Computed values

HfTaSi (space group No. 69) by PET-OMAD-S (machine-learned potential) → volume 17 Å³/atom
Cd<sub>2</sub>HgMgTe<sub>4</sub> (space group No. 1) by HSE06 → volume 35 Å³/atom
Mo2CuAl3 (space group P63/mmc) by PBEsol → volume 14 Å³/atom
BaMgS2 (space group Pnma) by r2SCAN → volume 26 Å³/atom
Te (space group P212121) by PET-OMAD-S (machine-learned potential) → volume 34 Å³/atom [expt.: Te (P3121): volume 34.00 Å³/atom (diffraction)]
L12 Fe3Pt (space group Pm-3m) by r2SCAN → volume 13 Å³/atom [expt.: volume 12.97 Å³/atom (diffraction)]
ordered MgSe<sub>0.5</sub>Te<sub>0.5</sub> (space group No. 160) by PBEsol → volume 30 Å³/atom
Y<sub>3</sub>Se<sub>2</sub> (space group No. 167) by r2SCAN+D3(BJ)-ATM → volume 27 Å³/atom
AgSn<sub>2</sub>Bi (space group No. 63) by PBEsol → volume 25 Å³/atom
YLu<sub>7</sub>C<sub>3</sub>N (space group No. 8) by PBEsol → volume 20 Å³/atom
Zn<sub>4</sub>Cd<sub>3</sub>InGa<sub>4</sub> (space group No. 107) by r2SCAN → volume 19 Å³/atom
Ti6N5 (space group C2/m) by PBEsol → volume 10 Å³/atom
Ti<sub>3</sub>C (space group No. 71) by PBEsol → volume 14 Å³/atom
ZrTi<sub>2</sub>Pd<sub>3</sub>GeSi<sub>2</sub> (space group No. 8) by SevenNet-l3i5 (machine-learned potential) → volume 18 Å³/atom
Fe<sub>2</sub>Pt<sub>2</sub>PdNi (space group No. 8) by EAM (force field) → volume 13 Å³/atom
Pt<sub>3</sub>Pd (space group No. 194) by r2SCAN+SOC → volume 15 Å³/atom
NbMo<sub>2</sub>Se<sub>6</sub> (space group No. 8) by GFN1-xTB (tight binding) → volume 19 Å³/atom
TiNbFe<sub>4</sub> (space group No. 164) by PBEsol (remark: doubtful) → volume 12 Å³/atom
Pb<sub>4</sub>SnSSe<sub>4</sub> (space group No. 160) by HSE06 → volume 28 Å³/atom
Co6BSnPb (space group F-43m) by BEEF-vdW → volume 12 Å³/atom
TaW6 (space group I4/mmm) by PET-OMAD-S (machine-learned potential) → volume 16 Å³/atom
Ta<sub>3</sub>S<sub>4</sub> (space group No. 176) by PBEsol → volume 19 Å³/atom
Ba<sub>3</sub>SrCu<sub>2</sub>Si<sub>4</sub>O<sub>14</sub> (space group No. 8) by MACE-MPA-0 (machine-learned potential) → volume 15 Å³/atom
TaV<sub>3</sub>B<sub>4</sub> (space group No. 8) by PBEsol → volume 10 Å³/atom
BaCaSrFeO<sub>6</sub> (space group No. 82) by PET-OMat-S (machine-learned potential) → volume 15 Å³/atom
ordered IrIn<sub>0.2</sub>Ga<sub>0.8</sub> (space group No. 123) by r2SCAN+D3(BJ) → volume 14 Å³/atom
Ti4Fe5Ga (space group P4/mmm) by PET-OMat-S (machine-learned potential) → volume 13 Å³/atom
MgYHgTl (space group No. 44) by PET-MAD-S 1.6 (machine-learned potential) → volume 24 Å³/atom
GdTi<sub>2</sub>Ir<sub>2</sub> (space group No. 69) by r2SCAN → volume 19 Å³/atom
Ag<sub>3</sub>SbO<sub>4</sub> (space group No. 218) by MACE-MPA-0 (machine-learned potential) → volume 16 Å³/atom
cadmium metastannate (space group No. 62) by PBEsol → volume 12 Å³/atom
InGaAs2 (space group Pmc21) by MACE-MPA-0 (machine-learned potential) → volume 27 Å³/atom